DFT-HSE06 predicts that CaAgAuGeS4 in C2 has a theoretical band gap of 1.6 eV. DFT-HSE06 gives the (0001) surface plane of Nb3W in R-3m (thickness t = 4.6 Å) a theoretical band gap of 0.0 eV. DFT-HSE06 gives the (100) surface plane of K2NiF4-type Ba2SnO4 (thickness t = 8.3 Å) a theoretical band gap of 3.6 eV. HSE12 gives the (110) surface plane of V3Mo2Rh in P4/mmm (thickness t = 8.6 Å) a theoretical band gap of 0.0 eV. DFT-HSE06 gives CaV2Ga4 in I4/mmm a theoretical band gap of 0.0 eV. DFT-HSE06 gives the (010) surface of PtSn2 in P21/c (13.1 Å film) a theoretical band gap of 0.0 eV. SCAN+rVV10 predicts that In4GaN5 in I4/m has a theoretical band gap of 0.5 eV. Measurements on Ga0.2In0.8N (alloy, P63mc) find a band gap of 0.98 eV (film, 10 K, photoluminescence). rVV10 gives Ta7Se12 in C2/m a theoretical band gap of 0.0 eV. MS1 predicts that Mg2ZnHgSe4 in Cm (remark: doubtful: the cell isn't fully relaxed) has a theoretical band gap of 1.4 eV. DFT-HSE06 gives Ta5Nb2 in I4/mmm a theoretical band gap of 0.0 eV. PBEsol0 predicts that Na3MoO3F3 in R3 has a theoretical band gap of 6.5 eV. DFT-HSE06 gives Hf5ZrAlAs2 in Amm2 a theoretical band gap of 0.0 eV.